We ran GW (G0W0@PBEsol) on TiSiC<sub>2</sub> [P3m1] (biaxially strained by +3% in the (0001) plane) and found that its calculated E<sub>g</sub> (direct) is 1.946 eV.

We ran PBEsol on Sn<sub>2</sub>PbSeTe<sub>2</sub> [P2<sub>1</sub>/m] (remark: doubtful: the gap is so narrow that the bands may be crossed or inverted) and found that its calculated E<sub>g</sub> (direct) is 0.092 eV.

When Ag2HfMoO6 [R-3] is calculated with PBEsol, the calculated E<sub>g</sub> (direct) is 0.990 eV.

We ran PBEsol on TiO2 [I-42d] (on the lattice of SnO2) and found that its calculated E<sub>g</sub> (direct) is 3.539 eV. In the lab, unstrained TiO2 (anatase, I41/amd) shows a smallest direct gap of 3.98 eV (experiment quoted from earlier work).

When CdZn<sub>3</sub>S<sub>4</sub> [P-43m] is calculated with TPSS, the calculated E<sub>g</sub> (direct) is 2.026 eV. Experiment gives Cd0.25Zn0.75S (alloy, P63mc) a band gap of 3.2 eV (film, optical absorption).

We ran HSE06@PBE on YSbO<sub>4</sub> [I4<sub>1</sub>/amd] and found that its calculated E<sub>g</sub> (direct) is 4.344 eV.

When LaYNb2O8 [C2] is calculated with PBE, the calculated E<sub>g</sub> (direct) is 3.807 eV.

When GeScInS4 [R3m] is calculated with HSEsol, the calculated E<sub>g</sub> (direct) is 1.616 eV.

When monoclinic zirconia [P2<sub>1</sub>/c] is calculated with PBE0@PBE, the calculated E<sub>g</sub> (direct) is 6.346 eV. In the lab, it shows a smallest direct gap of 5.3 eV (monoclinic, electron energy loss spectroscopy).

When Lu<sub>3</sub>TaO<sub>7</sub> [Cmmm] is calculated with SCAN, the calculated E<sub>g</sub> (direct) is 3.619 eV.

When Si2GeO6 [C222] (at 20 GPa) is calculated with LDA, the calculated E<sub>g</sub> (direct) is 3.353 eV.

We ran HSE06@PBE on HfZr<sub>3</sub>O<sub>8</sub> [C2/m] and found that its calculated E<sub>g</sub> (direct) is 5.592 eV.

When WGePbO6 [P2] is calculated with PBEsol, the calculated E<sub>g</sub> (direct) is 3.675 eV.

We ran PBE+D3(BJ) on Mg<sub>2</sub>PBr [R3m] and found that its calculated E<sub>g</sub> (direct) is 0.456 eV.

When MgZnSe<sub>2</sub> [P3m1] is calculated with WC, the calculated E<sub>g</sub> (direct) is 1.528 eV.

When cubic germanium telluride [Fm-3m] is calculated with PBE, the calculated E<sub>g</sub> (direct) is 0.295 eV.

We ran LDA on rhombohedral germanium selenide and found that its calculated E<sub>g</sub> (direct) is 0.398 eV. In the lab, GeSe (orthorhombic layered, Pnma) shows a smallest direct gap of 1.21 eV (300 K, photoreflectance).

We ran LDA on KYF4 [R-3m] (+4.5% shear strain between [0001] and [1-100]) and found that its calculated E<sub>g</sub> (direct) is 7.208 eV.

We ran LDA on a 2D sheet of indium sulfide (In<sub>2</sub>S<sub>3</sub>) and found that its calculated E<sub>g</sub> (direct) is 1.110 eV.

We ran HSE06@PBE on GeSi<sub>2</sub>N<sub>4</sub> [P2<sub>1</sub>/m] (biaxially strained by +1% in the (010) plane, cell otherwise fixed) and found that its calculated E<sub>g</sub> (direct) is 5.109 eV.

When yttrium oxyselenide (Y<sub>2</sub>O<sub>2</sub>Se) [P-3m1] (+2% uniaxial strain parallel to [0001]) is calculated with LAK, the calculated E<sub>g</sub> (direct) is 2.991 eV.

We ran PBEsol0 on LiCNS [P6<sub>3</sub>mc] and found that its calculated E<sub>g</sub> (direct) is 6.414 eV.

We ran GLLB-SC on GeSn5N8 [Pm] and found that its calculated E<sub>g</sub> (direct) is 1.192 eV.

We ran PBEsol on Cs2SnBr4Cl2 [I4/mmm] and found that its calculated E<sub>g</sub> (direct) is 1.437 eV.